At the PET-OMat-S (machine-learned potential) level, HfOS (hafnium oxysulfide) (P2<sub>1</sub>3) shows an atomic volume of 15.4 Å³ per atom. According to r2SCAN meta-GGA, MnZn<sub>12</sub> intermetallic (Im-3) has an atomic volume of 14.9 Å³ per atom. At the GGA-PBEsol level, FeZn<sub>6</sub>Ga<sub>6</sub> intermetallic (C2/m) shows an atomic volume of 15.1 Å³ per atom. At the PET-MAD-S 1.6 (machine-learned potential) level, molybdenum gallium lead carbide (Mo<sub>4</sub>GaPbC<sub>2</sub>) (P-6m2) shows an atomic volume of 14.3 Å³ per atom. According to MACE-MPA-0 (machine-learned potential), Ti<sub>2</sub>Cr intermetallic (I4/mmm) ((001) biaxial strain, ε = -1.5%) has an atomic volume of 14.5 Å³ per atom. According to r2SCAN meta-GGA, VMo<sub>2</sub>Si<sub>3</sub>C<sub>6</sub> (P3m1) has an atomic volume of 11.3 Å³ per atom. According to GGA-PBEsol, lanthanum chromium aluminum oxide (La<sub>2</sub>CrAlO<sub>6</sub>) (P4/mmm) (remark: not the ground state) has an atomic volume of 11.0 Å³ per atom. At the WC level, ZrSiO<sub>4</sub> (zirconium orthosilicate) (Cmmm) shows an atomic volume of 10.3 Å³ per atom. Experiment gives ZrSiO4 (I41/amd) a volume of 10.86 Å³/atom (diffraction).